Calculated properties

With DFT-r2SCAN, we obtain for CuSrSb (P63/mmc, No. 194) a V/N of 26.1 Å^3/atom. Calculations on Co3Y (R-3m, No. 166) with DFT-r2SCAN yield a V/N of 14.7 Å^3/atom. As measured, it has a volume of 14.79 Å³/atom (diffraction). With r²SCAN+rVV10, we obtain for SnTi2PbO6 (P-1, No. 2) a V/N of 14.4 Å^3/atom. With DFT-r2SCAN, we obtain for Al2BAs3O12 (C2, No. 5) a V/N of 12.4 Å^3/atom. Calculations on Ca3Pd15Sb2 (P4/mmm) with DFT-r2SCAN yield a V/N of 16.8 Å^3/atom. Calculations on SrSn3S4 (R3m) with r²SCAN+rVV10 yield a V/N of 26.5 Å^3/atom. Calculations on hcp Rh (P63/mmc) with DFT-PBE yield a V/N of 14.1 Å^3/atom. When Rh (Fm-3m) is measured, the volume is 13.75 Å³/atom (diffraction). With DFT-r2SCAN, we obtain for CoScSb (Pnma, No. 62) a V/N of 18.0 Å^3/atom. Calculations on CdCuI3 (R-3m, No. 166) with optB86b-vdW yield a V/N of 32.0 Å^3/atom. With DFT-r2SCAN, we obtain for Ta2CuPS2 (P63mc, No. 186) a V/N of 16.1 Å^3/atom. Calculations on CaTl2F4 (I4/mmm, No. 139) with r²SCAN+rVV10 yield a V/N of 18.1 Å^3/atom. Calculations on Ta2Ti5C2N6 (C2/m, No. 12) with DFT-r2SCAN yield a V/N of 10.4 Å^3/atom. Calculations on Ni7Mg3B2 (R-3m, No. 166) with DFT-r2SCAN yield a V/N of 11.6 Å^3/atom. With r²SCAN+rVV10, we obtain for PbY3C (Pm-3m, No. 221) a V/N of 23.4 Å^3/atom. Calculations on AlHfAu2 (Fm-3m, No. 225) with r²SCAN+rVV10 yield a V/N of 17.6 Å^3/atom. With DFT-r2SCAN, we obtain for NiNb3Si3 (Immm, No. 71) a V/N of 14.9 Å^3/atom. Calculations on A-type Am2O3 with DFT-r2SCAN yield a V/N of 14.8 Å^3/atom. Measurements on Am2O3 (Ia-3) find a volume of 16.77 Å³/atom (diffraction). Calculations on BaAc3 (Pm-3m) with DFT-PBE yield a V/N of 47.7 Å^3/atom. With DFT-r2SCAN, we obtain for ScFeSi (Pnma) a V/N of 15.4 Å^3/atom. Calculations on In5Y4Cs (P4/mmm, No. 123) with DFT-PBE yield a V/N of 30.0 Å^3/atom. Calculations on Bi2O3 (P-3m1) with r²SCAN+rVV10 yield a V/N of 15.1 Å^3/atom. In the lab, Bi2O3 (P-421c) shows a volume of 16.88 Å³/atom (diffraction). With DFT-r2SCAN, we obtain for AlB2-type TaB2 (P6/mmm, No. 191) a V/N of 9.1 Å^3/atom. Measurements on it find a volume of 8.90 Å³/atom (diffraction). Calculations on PbRh6P4 (P-6m2, No. 187) with DFT-PBE yield a V/N of 14.6 Å^3/atom. With r²SCAN+rVV10, we obtain for spinel In2CdSe4 a V/N of 26.4 Å^3/atom. With DFT-r2SCAN, we obtain for Dy3Ag4Ge4 (Immm) a V/N of 19.9 Å^3/atom. With DFT-r2SCAN, we obtain for B2 IrAl (Pm-3m) a V/N of 13.4 Å^3/atom. Calculations on ThLa3N4 (R3m, No. 160) with DFT-r2SCAN yield a V/N of 18.3 Å^3/atom. With r²SCAN+rVV10, we obtain for Ba4Ge4H (Pmc21, No. 26) a V/N of 29.2 Å^3/atom. Calculations on Pt5AgP (P4/mmm) with DFT-r2SCAN yield a V/N of 15.5 Å^3/atom. Calculations on Al2Cu3Se4Br (I-4m2, No. 119) with HSE06+D3 yield a V/N of 21.2 Å^3/atom. Calculations on Tl2B3N3S (P321, No. 150) with r²SCAN+rVV10 yield a V/N of 18.1 Å^3/atom. Calculations on In3Lu2Cs (I4/mmm, No. 139) (no spin) with DFT-PBE yield a V/N of 37.9 Å^3/atom.